Computed values

formula & space group & case & experiment & functional & mean atomic volume [Å³ per atom] \\
\hline
Mg3Zn5Te8 & Pmm2 & Pmm2 order with 25% unlike pairs & - & PET-MAD-S 1.6 (machine-learned potential) & 30.4 \\
NiGe & Pm-3m & - & NiGe (Pnma): volume 13.40 Å³/atom (diffraction) & PBE+rVV10L & 13.0 \\
KAgSiF6 & F-43m & - & - & DFT-PBE & 16.3 \\
InVO4 & Cmmm & - & InVO4 (Cmcm): volume 13.53 Å³/atom (diffraction) & DFT-PBEsol & 11.2 \\